Simulation summary

r²SCAN+rVV10 run on h-BN (P63/mmc) finished: a-axis length = 2.501 Å, cell parameter along the c axis = 6.531 Å, theoretical density = 2.329 g cm⁻³, average distance from each atom to its closest neighbor = 1.444 Å [experimental value: a = 2.504, c = 6.66 Å (hexagonal (h-BN)), density = 2.25 g/cm³ (graphite-like, crystal specific gravity)]
GGA-PBE run on aluminium vanadate (P6_3mc) (remark: doubtful) finished: hole effective mass (harmonic mean over directions) = 2.043 m₀
PET-OMAD-S (machine-learned potential) run on intermetallic Au2CuInSn (P3m1) finished: elastic constant C44 = 21.27 GPa, ν (Hill average) = 0.426, longitudinal sound speed in the polycrystalline material = 3.040 km/s, speed of sound (shear waves, polycrystal) = 1.094 km/s, ΘD (elastic) = 137.7 K
PET-OMAD-S (machine-learned potential) run on intermetallic Pt2AgZn (P4/mmm) finished: frequency of the lowest Γ-point optical mode (negative values denote imaginary frequencies) = 73.47 cm⁻¹
PET-MAD-S 1.6 (machine-learned potential) run on aluminum scandium nitride (AlSc2N3) (C2/m), C2/m ordering, 44% unlike pairs finished: relative energy vs. the C2/m ordering with 50% heteroatomic pairs = -33.52 meV atom⁻¹
DFT-LDA run on intermetallic Co4InTl (P-6m2), under 6 GPa pressure finished: volume = 12.9 Å³/atom
r²SCAN run on SiO2 (P6222), +0.5% uniaxial strain along [1-100] finished: mean transverse strain ε_trans = -0.163 %
PET-OMat-S (machine-learned potential) run on cubic perovskite CsCaCl3 (Pm-3m) finished: ΔHf = -2.46 eV atom⁻¹
PBE0@PBE run on CdMgTe2 (P3m1) finished: theoretical Eg (direct) = 2.644 eV
GGA-PBE run on intermetallic CoPdNi (P3m1), -3% biaxial strain in (11-20), no Poisson relaxation finished: electronic density of states near the Fermi level (within about 0.2 eV) = 1.191 states/eV per atom, mean carrier speed at the Fermi energy = 3.041 10⁵ m/s, near-EF spin polarization = -72.49 %, maximum site-projected spin moment = 1.811 μ_B, E(ε) − E(0) = 34.13 meV atom⁻¹, direction-averaged in-plane stress σip (positive for tension) = -15.47 GPa
DFT-LDA run on manganese nickel silicide (MnNi2Si) (P4/mmm) (remark: doubtful: it includes the strain energy of another functional's geometry) finished: energy relative to the ordered Fm-3m structure = 127.6 meV atom⁻¹
GGA-PBEsol run on hafnium cobalt silicide (HfCoSi) (F-43m) finished: electronic density of states near the Fermi level (within about 0.2 eV) = 1.715 states/eV per atom, mean carrier speed at the Fermi energy = 1.653 10⁵ m/s, near-EF spin polarization = -8.63 %, maximum site-projected spin moment = 0.163 μ_B
GGA-PBE run on Fe7PtPd6 (P4/mmm) finished: magnetization M = 1.63 μB/atom
GGA-PBEsol run on HfTi3Se5O3 (Pmm2), at 3 GPa finished: electronic density of states near the Fermi level (within about 0.4 eV) = 0.255 states/eV per atom
GGA-PBEsol run on copper thiophosphate (Pmc2_1) finished: electronic density of states near the Fermi level (within about 0.4 eV) = 0.459 states/eV per atom, energy relative to the ordered Pmn21 structure = 127.4 meV atom⁻¹
rev-vdW-DF2+U run on manganese zinc telluride (MnZnTe2) (Cm), (010) plane strained biaxially by +1.5% finished: maximum site-projected spin moment = 4.537 μ_B
GGA-PBE run on YAlGa2N4 (Pm) finished: theoretical band gap = 1.64 eV
PBE+D3(BJ) run on AlB3N4 (Pmm2) finished: theoretical Eg (direct) = 2.744 eV
r²SCAN run on ordered CdS0.625Se0.375 (P3m1) (remark: without LO-TO splitting) finished: highest phonon wavenumber at q = 0 (without LO–TO splitting) = 292 cm⁻¹
DFT-LDA run on gold gallium selenide (AuGaSe2) (P-3m1) (remark: doubtful: it includes the strain energy of another functional's geometry) finished: ΔHf = -0.08 eV atom⁻¹
PET-MAD-S 1.6 (machine-learned potential) run on Sn2GeSeTe2 (P3m1) finished: volume = 29.9 Å³/atom
GGA-PBE run on MoReS2Te2 (P-6m2) finished: electronic density of states near the Fermi level (within about 0.2 eV) = 0.443 states/eV per atom
revPBE run on intermetallic Li4Au2CdSn (R3m) finished: volume = 18.0 Å³/atom
r²SCAN+rVV10 run on magnesite (MgCO3) (R-3c) finished: theoretical Eg (direct) = 6.218 eV
GFN1-xTB (tight binding) run on hexagonal-diamond germanium, (0001) plane strained biaxially by -2% finished: volume = 23.7 Å³/atom [experimental value: unstrained Ge (Fd-3m): volume = 22.64 Å³/atom (298 K, diffraction)]
r²SCAN+D3(BJ) run on InB7P8 (Pmm2) finished: electronic density of states near the Fermi level (within about 0.4 eV) = 0.076 states/eV per atom
PBE+U run on GdAu9Si2 (I41/amd) finished: a-axis length = 11.21 Å, cell parameter along the c axis = 7.230 Å
MACE-MPA-0+D3(BJ) (machine-learned potential) run on MgAl2S2Se2 (R-3m), (0001) plane strained biaxially by -2.4% finished: frequency of the lowest Γ-point optical mode (negative values denote imaginary frequencies) = 44.55 cm⁻¹
r²SCAN run on InAl3O6 (Cm) finished: average electron effective mass = 0.34 m₀
GGA-PBE run on ordered InP0.8As0.2 (I-4m2), (001) plane strained biaxially by -0.75% finished: a-axis length = 4.217 Å, cell parameter along the c axis = 30.21 Å, theoretical density = 4.778 g cm⁻³, average distance from each atom to its closest neighbor = 2.587 Å, shortest In–X distance (X in the first shell) = 2.580 Å, distance from In to its farthest first-shell neighbor = 2.645 Å
MACE-MPA-0 (machine-learned potential) run on intermetallic RuIr (P4/mmm), [001], [110] shear strain component = +1.5% finished: E(ε) − E(0) = 2.937 meV atom⁻¹, shear stress σs = 4.410 GPa
r²SCAN run on lithium silver antimonide (LiAg2Sb) (Fm-3m) finished: volume = 19.1 Å³/atom